Calculated properties

## CrRu₃ (space group Pm-3m)
GGA-PBEsol results
cell volume per atom: 12.9 Å³ per atom

## Nb₃Sb (space group Pm-3n)
r²SCAN results
cell volume per atom: 18.4 Å³ per atom
lab value: volume 18.24 Å³/atom (diffraction)

## CaCu5-type LaCo₅
MACE-MPA-0 (machine-learned potential) results
cell volume per atom: 14.6 Å³ per atom
lab value: volume 14.96 Å³/atom (diffraction)

## Fe₂Mn (space group C2/m)
MEAM (force field) results
cell volume per atom: 12.0 Å³ per atom

## MnPd₂Ag (space group P4/mmm), at a pressure of 16 GPa
HSE results
cell volume per atom: 14.3 Å³ per atom

## Fe₆PtPdMn₂ (space group P4mm)
r²SCAN results
remark: doubtful
cell volume per atom: 13.2 Å³ per atom

## Hf₄WN₄ (space group I4/m)
BEEF-vdW results
cell volume per atom: 12.4 Å³ per atom

## BaAs₂O₆ (space group C2/c), -0.75% [001] uniaxial strain
SevenNet-0+D3(BJ) (machine-learned potential) results
cell volume per atom: 14.3 Å³ per atom

## Cs₃K₂AgSb₂ (space group R-3m)
MACE-MPA-0 (machine-learned potential) results
cell volume per atom: 42.3 Å³ per atom

## tetragonal calcium titanium trioxide (space group I4/mcm), -3% (001) biaxial strain
GGA-PBEsol results
cell volume per atom: 10.6 Å³ per atom
lab value: unstrained CaTiO3 (I4/mcm): volume 11.76 Å³/atom (298 K, diffraction)

## TaMn₄PtC₂ (space group Immm)
MACE-MPA-0 (machine-learned potential) results
cell volume per atom: 11.0 Å³ per atom

## SiSb3 (space group R-3m)
r²SCAN results
cell volume per atom: 28.7 Å³ per atom